Simulation summary

Within BEEF-vdW, Ga4Pb4GeS12 in P-42_1c is found to have a formation energy from the elements of -0.63 eV per atom.

Within HSEsol, lead hexaferrite in P6_3/mmc is found to have a formation energy from the elements of -1.74 eV per atom.

β-potassium tetrahydridoborate was studied in HSEsol, where its formation energy from the elements equals -0.43 eV per atom. When KBH4 (Fm-3m) is measured, the formation enthalpy is -227.4 kJ/mol, or -0.3928 eV/atom (298 K).

Within PBEsol, orthorhombic perchlorate of potash is found to have a computed energy band gap of 5.80 eV. When it is measured, the band gap is 6.0 eV (approximate value).

chromium aluminium carbide MAX phase was studied in r²SCAN, Reuss's bound at 300 K, where its incompressibility equals 153 GPa. In the lab, it shows a bulk modulus of 165 GPa (powder, synchrotron X-ray diffraction in diamond-anvil cell).

cubic Laves phase ytterbium dialuminide was studied in PBEsol, where its formation energy from the elements equals -0.44 eV per atom.

Within revTPSS, Reuss's bound, as under hydrostatic pressure, monazite lanthanum(III) phosphate is found to have an incompressibility of 107 GPa. In experiments on LaPO4 (P21/c), the bulk modulus is 117 GPa (polycrystal).

bowieite (dirhodium trisulfide) was studied in PBE0, where its formation energy from the elements equals -0.75 eV per atom. Experiment gives Rh2S3 (Pbcn) a formation enthalpy of -262.8 kJ/mol (298 K).

monoclinic molybdenum(IV) oxide was studied in PBEsol, where its mean atomic volume equals 10.8 Å^3/atom. When MoO2 (P21/c) is measured, the volume is 10.83 Å³/atom (diffraction).

BaKB5O9 in P2_1/c was studied in PBE+D3, where its mean atomic volume equals 12.5 Å^3/atom. Measurements on it find a volume of 12.29 Å³/atom (296 K, diffraction).

Al2Co3Si3O12 in Ia-3d was studied in vdW-DF-cx, where its aggregate shear modulus equals 87.5 GPa, its isotropic modulus of elasticity E equals 226 GPa, its isotropic Poisson ratio ν equals 0.289, its elastic stiffness coefficient c11 equals 300 GPa, its elastic stiffness coefficient c12 equals 118 GPa and its elastic stiffness coefficient c13 equals 118 GPa.

hübnerite (manganese tungsten oxide) was studied in LDA, under hydrostatic pressure, where its incompressibility equals 147 GPa. When MnWO4 (P2/c) is measured, the bulk modulus is 131 GPa (single crystal, high-pressure single-crystal diffraction of Macavei and Schulz).

lithium trivanadate in P2_1/m was studied in BLYP (remark: the highest of several in any direction), where its ν_LO(Γ) equals 1010 cm-1.

skutterudite cobalt triarsenide was studied in r²SCAN, Reuss's bound at 300 K, where its incompressibility equals 119 GPa. In experiments on it, the bulk modulus is 101 GPa (skutterudite).

Rh2Si in Pnma was studied in PET-OMATPES (a learned potential that was trained on r²SCAN), at its own relaxed structure and not DFT's, where its mean atomic volume equals 13.2 Å^3/atom.

Within vdW-DF-cx, lillianite Bi2Pb3S6 is found to have an a-axis length of 4.075 Å, a lattice constant b of 13.356 Å and a lattice constant c of 20.605 Å. In experiments on Bi2Pb3S6 (Cmcm), a = 4.09, b = 13.58, c = 20.51 Å (diffraction, on the paper's own axes).